formula; space group; system; measured; functional; remark; result
cobalt bromide; -; ultrathin sheet, on the lattice of CoCl2; -; LDA; -; magnetic moment 0.34 Bohr magnetons per atom
RuCoPtNi intermetallic; Pmmm, No. 47; -; -; PET-OMat-S (machine-learned potential); not the ground state; average volume per atom 12.9 Å^3/atom
D03 triiron silicide; -; -; ordered moment = 1.2 μB (for Fe); GGA-PBEsol; -; "DOS near EF (about ±0.2 eV) 0.787 states/eV per atom; average electron speed at the Fermi level 2.466 10⁵ m/s; spin polarization near the Fermi level -6.59 %; largest atomic spin magnetic moment 2.498 Bohr magnetons"
cubic rubidium cadmium fluoride; Pm-3m, No. 221; -; -; LDA+U; without LO-TO splitting; highest Γ-point phonon frequency 464 cm⁻¹
bcc Fe; Im-3m; -; volume = 11.70 Å³/atom (8 K, diffraction); LDA; -; average volume per atom 10.5 Å^3/atom
ordered ZnS0.5Se0.5; P-4m2, No. 115; +2.25% biaxial strain in the (001) plane; -; HSE06@PBE; -; computed band gap 2.56 eV
C3Si2; R3m; -; -; GFN1-xTB (tight binding); -; average volume per atom 10.4 Å^3/atom
cubic SrSnO3; Pm-3m; -; SrSnO3 (Pnma): volume = 13.07 Å³/atom (diffraction); revPBE; -; average volume per atom 14.4 Å^3/atom